Calculations on the (3 1 1) face of L12 CrPt$_{3}$ (d$_{slab}$ = 7.0 Å) with DFT-r2SCAN yield a density of states within about 0.2 eV of the Fermi level of 1.065 states/eV per atom, a spin polarisation near the Fermi level of 38.34 % and a largest spin moment on one atom of 3.483 μB.
With PET-OMat-S (machine-learned potential), we obtain for Co1 Rh2 (P-3m1) a bulk modulus of 222 GPa.
With DFT-HSE06, we obtain for neutral antisite magnesium on the platinum sublattice (site 2 of 3) in Au1 Mg2 Pt5 (Pbam) (32 atoms per supercell) a density of states within about 0.4 eV of the Fermi level of 0.528 states/eV per atom.
With optB88-vdW, we obtain for a sheet of NaH3O2 (Pbca) (2 layers) a computed smallest direct gap of 4.639 eV.
Calculations on La3Pt2Si4 (C2/m) with HISS yield a density of states within about 0.4 eV of the Fermi level of 0.419 states/eV per atom.
Calculations on the neutral cesium vacancy in Cs2 Sn1 Te4 Zn2 (P-1) (27 atoms per supercell) with DFT-HSE06 yield a computed widest gap near the Fermi level of 0.894 eV and a computed gap between filled and empty levels of 0.000 eV.
Calculations on As1 K1 O6 Se1 (P312) with DFT-PBEsol yield an elastic constant C33 of 63.62 GPa, an elastic constant C44 of 17.33 GPa, a Poisson's ratio (Hill average) of 0.273, a longitudinal speed of sound in a polycrystal of 5.483 km/s, a transverse speed of sound in a polycrystal of 3.064 km/s and an elastic Debye temperature of 424.3 K.
Calculations on the (10-10) surface of Fe3Al2Si (P63/mmc) (12.4 Å film) with DFT-PBEsol yield a density of states within about 0.2 eV of the Fermi level of 0.653 states/eV per atom, a spin polarisation near the Fermi level of -43.03 % and a largest spin moment on one atom of 2.053 μB.
Calculations on the (110) surface of Fe5Sb4 (I4/m) (19.6 Å film) with DFT-PBEsol yield a surface energy of 0.7 J/m2.
Calculations on Pb substituting for Zr in Sc2ZrN3 (P-3m1) (1 in 4) with r2SCAN+SOC yield a substitution energy of 7.8 eV.
Calculations on the (1 1 0) face of Co1 Hf1 In1 Ir1 (F-43m) (d$_{slab}$ = 9.0 Å) with DFT-HSE06 yield a computed band gap of 0.0 eV.
Calculations on ordered YTe$_{0.5}$S$_{0.5}$ (R3m) with MACE-MPA-0 (machine-learned potential) yield a formation energy of -1.7 eV/atom.
With DFT-PBEsol, we obtain for AlB2-type YB2 (P6/mmm) a density of states within about 0.4 eV of the Fermi level of 0.347 states/eV per atom.
With DFT-PBEsol, we obtain for Si substituting for Sb (8-fold site) in CaZn2Sb2 (Amm2) (1 in 12) a density of states within about 0.4 eV of the Fermi level of 0.204 states/eV per atom.
With DFT-r2SCAN, we obtain for ScZr3O (Pm-3m) a bulk modulus of 120 GPa.
Calculations on As2 Se1 Te2 (R-3m) with PET-MAD-S 1.6+D3(BJ) (machine-learned potential) yield an elastic constant C44 of 16.32 GPa and a Poisson's ratio (Hill average) of 0.249.
With PET-OMat-S (machine-learned potential), we obtain for Au2 Ba1 Sn2 (P4/nmm) a formation energy of -0.6 eV/atom.
Calculations on the neutral nickel vacancy in Co5 Mn4 Ni1 (P4/mmm) (40-atom cell, chemical potentials of the pure elements) with r2SCAN+rVV10 (remark: doubtful: it includes the strain energy of another functional's geometry) yield a formation energy of 2.2 eV.
Calculations on copper-site zinc in CuAu-ordered CuAlSe$_{2}$ (P-4m2) (1 out of 8) with rVV10 (remark: doubtful: the moment doesn't fit the electron count, so bands are partly filled on this k-mesh) yield a net spin moment of the cell of 0.883 μB and a largest spin moment on one atom of 0.056 μB.
With DFT (LDA), we obtain for a neutral Rb-on-Cs antisite in CsRbTe (P4/nmm) (24-atom cell) a computed widest gap near the Fermi level of 1.595 eV and a computed gap between filled and empty levels of 1.595 eV.
Calculations on Ca3 N3 W1 (P6$_{3}$/m) with DFT-HSE06 yield a density of states within about 0.4 eV of the Fermi level of 0.188 states/eV per atom.
With DFT-r2SCAN, we obtain for neutral antisite indium on the magnesium sublattice in spinel MgIn$_{2}$Se$_{4}$ (28-atom cell, chemical potentials of the pure elements) a formation energy of 2.1 eV.
Calculations on fergusonite LaNbO4 (C2/c) with DFT-HSE06 yield a computed widest gap near the Fermi level of 5.351 eV and a computed gap between filled and empty levels of 5.351 eV. Measurements on it find a band gap of 4.35 eV (monoclinic fergusonite, powder, UV-vis diffuse reflectance).
With PET-OMat-S+D3(BJ) (machine-learned potential), we obtain for the (1 0 0) face of Ca1 Ge1 Mg1 (P4/nmm) (d$_{slab}$ = 13.1 Å) a surface energy of 1.1 J/m2.
With rev-vdW-DF2, we obtain for Br1 I1 Np2 O2 (Imma) (remark: doubtful) a computed band gap of 0.0 eV.
Calculations on Al5 Ir1 Ti1 (P4/mmm) with BLYP yield a density of states within about 0.4 eV of the Fermi level of 0.435 states/eV per atom.
Calculations on the neutral rhodium vacancy in Rh2 Si2 Yb1 (I4/mmm) (25-atom cell, chemical potentials of the pure elements) with OFR2 (remark: doubtful: it includes the strain energy of another functional's geometry) yield a formation energy of 3.1 eV.
Calculations on the (10-10) face of Cu3 Mg2 P1 (P6$_{3}$/mmc) (d$_{slab}$ = 4.3 Å) with DFT-PBEsol yield a surface energy of 1.2 J/m2.
With HSE06+D3, we obtain for a 2D sheet of S4 Sn1 Zr1 (Cm) (1 monolayer) an ionization energy of 7.3 eV.
With HSEsol, we obtain for N2 Sc4 Se3 (C2/m) a computed band gap of 2.2 eV.
Calculations on C8 Nb3 Ti5 (R3m) with DFT-HSE06 yield a formation energy of -0.9 eV/atom.
With DFT-r2SCAN, we obtain for HfTiN2 (Pmmn) a density of states within about 0.2 eV of the Fermi level of 0.344 states/eV per atom.